DFT results

Compound & Space group & System & experiment & Theory & Result \\
\hline
Ti & Fm-3m & -0.8% biaxial strain in the (111) plane & - & r²SCAN & in-plane ρλ product 5.884 10⁻¹⁶ Ω m²; out-of-plane (c-axis) ρλ product 5.731 10⁻¹⁶ Ω m²; ΔE vs. the undeformed cell 1.603 meV atom⁻¹; average in-plane normal stress (+ tensile, − compressive) -1.857 GPa \\
epsilon-HfH₂ & I4/mmm, tetragonal & - & - & PET-OMAD-S (machine-learned potential) & c44 37.90 GPa; νH 0.407; polycrystalline longitudinal sound velocity 4.076 km/s; speed of sound (shear waves, polycrystal) 1.615 km/s; θD^el 267.1 K \\
w-AlN & - & -1% biaxial strain in the (0001) plane & unstrained AlN (P63mc): volume = 10.43 Å³/atom (diffraction) & PBEsol & cell volume per atom 10.4 Å^3/atom \\
A15 IrV₃ & Pm3̄n, cubic & - & volume = 13.70 Å³/atom (diffraction) & PBEsol & cell volume per atom 13.2 Å^3/atom \\
Sr3MgO4 & Pm-3m & - & - & SevenNet-l3i5+D3(BJ) (machine-learned potential) & Hill-averaged shear modulus GH 60.94 GPa; Hill-averaged Young's modulus 150.2 GPa; νH 0.232; polycrystalline longitudinal sound velocity 6.119 km/s; speed of sound (shear waves, polycrystal) 3.613 km/s; θD^el 476.8 K \\
hexagonal TaB₂ & - & at 4 GPa & - & r²SCAN & mean density of states in a window of roughly ±0.2 eV centred on EF 0.312 states/eV per atom; mean Fermi velocity ⟨vF⟩ 9.221 10⁵ m/s; direction-averaged Drude plasma frequency 9.456 eV; free-carrier plasma energy in the ab plane 9.313 eV; c-axis Drude plasma frequency 9.736 eV; ρ × λ (directional average) 5.648 10⁻¹⁶ Ω m² \\
B1 ScP & - & - & volume = 18.74 Å³/atom (diffraction) & r²SCAN & cell volume per atom 18.8 Å^3/atom \\
Be₂BaN₂ & I4/mcm, tetragonal & on the lattice of SrBe2N2 & - & PBEsol & hole eff. mass (directional harmonic avg.) 1.267 mₑ \\
HfZr₂C₃ & P3̄m1, trigonal & - & - & PBEsol & cell volume per atom 12.6 Å^3/atom \\
GaInN₂ & P4̄m2, tetragonal & -2.4% uniaxial strain along [001] & - & GFN1-xTB (tight binding) & ΔE vs. the undeformed cell 1.840 meV atom⁻¹; applied uniaxial stress (σ > 0 for tension) -1.630 GPa \\
CsCl-type MoTa & - & - & - & PBEsol & density ρ 14.08 g/cm3; average nearest-neighbor distance 2.768 Å; length of lattice vector a 3.196 Å; mean Ta-site bond distance (CN = 8) 2.768 Å \\
rock-salt SrSe & Fm-3m & - & optical gap = 3.73 eV (NaCl type, 300 K, absorption edge) & HSE06@PBE & calculated VBM–CBM gap 3.09 eV \\
rock-salt SrS & Fm3̄m, cubic & +1.2% uniaxial strain along [111] & unstrained SrS (Fm-3m): band gap = 4.1 eV (298 K) & HSE06@PBE & calculated VBM–CBM gap 3.47 eV \\
beta-ZnNi & Pm3̄m, cubic & on the lattice of NiAl & - & PBEsol & average nearest-neighbor distance 2.478 Å; mean Zn-site bond distance (CN = 8) 2.478 Å \\
hcp Sn & P63/mmc & - & - & PBEsol & mean density of states in a window of roughly ±0.2 eV centred on EF 0.514 states/eV per atom; mean Fermi velocity ⟨vF⟩ 12.48 10⁵ m/s; total energy with respect to the diamond structure -5.20 meV atom⁻¹ \\
Ni₂CaSi₂ & I4/mmm, tetragonal & - & - & PBEsol & c33 185.0 GPa; c44 67.89 GPa; νH 0.284; polycrystalline longitudinal sound velocity 6.368 km/s; speed of sound (shear waves, polycrystal) 3.500 km/s; θD^el 471.7 K \\